According to LDA, PtCoNi6 [P4/mmm] has a net magnetic moment of 0.7 μB per atom.
At the PBE+U level, Tl2In2V2O7 [P-3m1] shows a net magnetic moment of 0.0 μB per atom.
According to HSE06, LiMnO4P [#148] (remark: not the ground state) has a net magnetic moment of 0.7 μB per atom.
According to PBE+U, Eu3RhZn10 [Pmmm] has a net magnetic moment of 1.6 μB per atom.
According to PBEsol+U, GeMnO3 [#161] (P = 10 GPa) (remark: not the ground state) has a net magnetic moment of 1.0 μB per atom.
According to r2SCAN, Cs3Ni2F9 [P63/mmc] has a net magnetic moment of 0.1 μB per atom.
According to SCAN, full-Heusler AlCrRu2 [#225] (remark: not the ground state) has a net magnetic moment of 0.3 μB per atom.
According to PBE+U, MnO12Sn3Sr4 [#123] has a net magnetic moment of 0.2 μB per atom.
According to PBE, CoHg22La6 [#225] has a net magnetic moment of 0.0 μB per atom.
According to WC, O6RuSr2Zr [#12] (uniaxial [001] strain of -0.8%) has a net magnetic moment of 0.2 μB per atom.
According to WC, a freestanding sheet of O3PTi has a net magnetic moment of 0.2 μB per atom.
At the revPBE level, D019 Fe3Sn [P63/mmc] (spins ferromagnetic) shows a net magnetic moment of 1.7 μB per atom. Experimentally, Fe3Sn (P63/mmc) has a saturation moment per atom of 1.7 μB (single crystal, 2 K, SQUID magnetometry).
According to optB88-vdW, CrCl2 [Pnn2] has a net magnetic moment of 0.0 μB per atom.
According to LAK, CCrNTi [#8] (uniaxial [010] strain of +1.2%) has a net magnetic moment of 0.0 μB per atom.
According to PBEsol, CoCu [#65] (P = 20 GPa) has a net magnetic moment of 0.8 μB per atom.
According to rev-vdW-DF2, Cl2Fe [#166] ((0001) plane strained biaxially by +1.5%, remaining dimensions unchanged) has a net magnetic moment of 1.3 μB per atom. Experiment gives unstrained Cl2Fe (R-3m) a saturation moment per atom of 1.467 μB (single crystal, in a saturating field, 4.2 K, saturation magnetisation above the metamagnetic transition).